| compound | space group | case | experimental value | theory | remark | result |
|---|---|---|---|---|---|---|
| LiIn | Fd-3m | - | bulk modulus = 39 GPa (NaTl type) | optB88-vdW | - | bulk elastic modulus 33 GPa |
| KSb₅S₈ | Pc | - | optical gap = 1.82 eV (crystalline) | HSEsol | - | calculated smallest direct band-gap energy Eg,dir 2.16 eV |
| D022 VAl3 | I4/mmm | - | - | MS2 | - | V spin moment 0.00 μB |
| CdCl2-type FeCl₂ | - | - | a = 3.593, c = 17.58 Å (lawrencite, 298 K, X-ray diffraction) | vdW-DF3-opt2 | - | unit cell dimension a 3.464 Å; lattice parameter c 17.469 Å |
| C15 TmPt₂ | - | - | a = 7.556 Å (MgCu2 type (C15)) | rVV10 | - | unit cell dimension a 7.719 Å |
| HfMo2 | Fd-3m | - | formation enthalpy = -19.2 kJ/mol (powder, high-temperature direct synthesis calorimetry) | AM05 | - | formation energy from the elements -0.15 eV/atom |
| naquite (FeSi) | - | - | bulk modulus = 172 GPa (B20, powder, X-ray diffraction in multianvil apparatus) | r2SCAN | - | bulk elastic modulus 200 GPa |
| rock-salt KCl | - | - | band gap = 8.5 eV (NaCl type) | r2SCAN0 | - | calculated energy band gap 7.57 eV |
| tetragonal PbWO₄ | - | using the r²SCAN-relaxed structure | optical gap = 3.8 eV (Urbach fit of room-temperature absorption edge) | evGW0 | - | calculated smallest direct band-gap energy Eg,dir 5.42 eV |
| marcasite FeTe2 | Pnnm | - | a = 5.29, b = 6.27, c = 3.86 Å (on the paper's own axes) | r2SCAN | - | b-axis length 6.244 Å; lattice parameter c 3.879 Å |
| Pb4Ga4GeS12 | P-421c | - | - | revTPSS | - | formation energy from the elements -0.61 eV/atom |
| Cu3Au-type PdCu₃ | - | - | - | r2SCAN+rVV10 | - | E_coh 4.31 eV/atom |
| Ag₂WO₄ | Pnn2 | - | - | B3LYP | - | volume 15.0 Å³/atom |
| bcc Li | - | - | volume = 21.05 Å³/atom (20 K, diffraction) | BEEF-vdW | - | volume 19.7 Å³/atom |
| Y₂Mo₄O₁₅ | P2₁/c | - | - | rev-vdW-DF2 | - | formation energy from the elements -2.55 eV/atom |
| NaCeP₂Se₆ | P2₁/c | - | volume = 25.52 Å³/atom (293 K, diffraction) | AM05 | - | volume 25.6 Å³/atom |
| zinc-blende BP | F-43m | - | a = 4.54 Å (cubic) | HSE06 | - | unit cell dimension a 4.524 Å |
| zinc-blende ZnS | F-43m | - | bulk modulus = 77.1 GPa | PBEsol, Reuss's bound at 300 K, on the crystal relaxed again in that | - | bulk elastic modulus 76 GPa |
| Na₇Co₂O₆ | C2/c | - | - | r2SCAN0 | - | Co spin moment 2.84 μB; O spin moment 0.31 μB |
| BaSnS₂ | P2₁/c | - | - | optB86b-vdW | - | formation energy from the elements -1.42 eV/atom |
| Cd₄As₂I₃ | Pa-3 | - | - | r2SCAN+rVV10, corrected for spin-orbit coupling | - | formation energy from the elements -0.44 eV/atom |
| siderite (FeCO3) | R-3c | - | formation enthalpy = -747.68 kJ/mol (siderite, 298 K) | revPBE | - | formation energy from the elements -1.06 eV/atom |
| TlPbI₃ | Cmcm | - | - | r2SCANh | - | formation energy from the elements -0.79 eV/atom |
| pyrochlore La₂Hf₂O₇ | - | - | highest zone-centre phonon = 755 cm⁻¹ (pyrochlore, powder, highest Raman-active mode, F2g, Raman spectroscopy) | r2SCAN+D4 | without LO-TO splitting | highest optical phonon frequency at Γ 761 cm-1 |
| SrMn2As2 | P-3m1 | - | - | r2SCAN+D4 | - | volume 23.5 Å³/atom |
| Y₅Pb₃ | P6₃/mcm | - | - | vdW-DF-cx | - | magnetic moment 0.00 μB per atom |
| La₃Si₂ | P4/mbm | - | - | HSE06 | - | volume 28.3 Å³/atom |
| CdP₄ | P2₁/c | - | a = 5.27, b = 5.19, c = 7.66 Å (X-ray diffraction, on the paper's own axes) | MS2 | - | unit cell dimension a 5.274 Å; b-axis length 5.148 Å; lattice parameter c 7.612 Å; β 98.98 deg |
| ZrSe₃ | P2₁/m | - | - | HSE06 | - | static εr 10.3 |
| B2 TmCd | - | - | - | AM05 | - | formation energy from the elements -0.33 eV/atom |
| Ir2S3 | Pbcn | - | - | PBE0 | - | calculated smallest direct band-gap energy Eg,dir 2.53 eV |
| α-WB | - | - | volume = 10.27 Å³/atom (diffraction) | HSE06+D3 | - | volume 10.0 Å³/atom |